Simulation summary

Calculations on InAlO3 (space group #146) with HSE06@PBE yield a computed band gap of 4.26 eV. With PBEsol, we obtain for TeSi3O8 (space group #5) a computed band gap of 3.84 eV. In the lab, Li2CO3 (C2/c) shows an optical gap of 7.5 eV (roughly, between 7.1 and 7.6 eV by the onset's assumed shape, at 295 K, by reflection electron energy loss spectroscopy). Calculations on Li2CO3 (space group #12) with HSE06@PBE yield a computed band gap of 6.58 eV. Calculations on Ge2ZrHfO6 (space group #25) with PBE yield a computed band gap of 1.45 eV. Calculations on TlAl (space group #65) with r2SCAN yield a computed band gap of 0.00 eV. In the lab, GaI3O9 (P63) shows a band gap of 3.94 eV (powder, optical measurement). Calculations on GaI3O9 (space group #173) with HSE03 yield a computed band gap of 4.22 eV. Calculations on SnSi3Ge4 (space group Pmm2) (-4.5% biaxial strain in the (001) plane) with GFN1-xTB (tight binding) yield a computed band gap of 0.00 eV. With HSE06@PBE, we obtain for InAl7N8 (space group #65) a computed band gap of 5.11 eV. With optB88-vdW, we obtain for Ba2ZrHfO6 (space group Fm-3m) a computed band gap of 3.36 eV. With PBE, we obtain for GeSi3C6 (space group #8) (-1% biaxial strain in the (001) plane) a computed band gap of 0.00 eV. Experimentally, unstrained HfSiO4 (amorphous) has a band gap of 6.0 eV. Calculations on zircon-type HfSiO4 (+3% shear strain between [110] and [001]) with HSE06@PBE yield a computed band gap of 7.43 eV. With WC, we obtain for PbTiO3 (space group #140) a computed band gap of 1.56 eV. Calculations on SnSi3O8 (space group #5) (-1.2% biaxial strain in the (001) plane) with PBEsol yield a computed band gap of 3.50 eV. Calculations on AlB3N4 (space group Imm2) with PBE+D4 yield a computed band gap of 3.03 eV. Calculations on KLiNb2O6 (space group #155) (at 3 GPa) with HSE06@PBE yield a computed band gap of 3.87 eV. Calculations on KSrVO4 (space group #62) with rSCAN yield a computed band gap of 4.10 eV. Calculations on TaNbP2 (space group Imm2) (+1% uniaxial strain along [010], other dimensions held) with LDA (VWN) yield a computed band gap of 0.00 eV. With revTPSS, we obtain for ZnNi2O4 (space group Fd-3m) a computed band gap of 0.00 eV. With HSE06@PBE, we obtain for InGaAl2Sb4 (space group #8) (+0.5% uniaxial strain along [001]) a computed band gap of 1.07 eV. With PBEsol, we obtain for Sb2TiAlO6 (space group Pmm2) (at 2.5 GPa) a computed band gap of 0.00 eV. With rev-vdW-DF2, we obtain for TiTa (space group #65) a computed band gap of 0.00 eV. Experiment gives unstrained Ni3ZnN (perovskite, Pm-3m) a band gap of 0 eV (a metal, no gap). Calculations on cubic antiperovskite Ni3ZnN (on the lattice of Mn3ZnN) with PBE yield a computed band gap of 0.00 eV. Experimentally, unstrained SnSe (orthorhombic Pnma layered) has a band gap of 0.86 eV (300 K, earlier reports). With PBE, we obtain for rock-salt SnSe (space group Fm-3m) (-1% biaxial strain in the (001) plane) a computed band gap of 0.00 eV. Calculations on W2Mo2S7Se (space group P3m1) (+2% biaxial strain in the (0001) plane) with r2SCAN yield a computed band gap of 0.26 eV.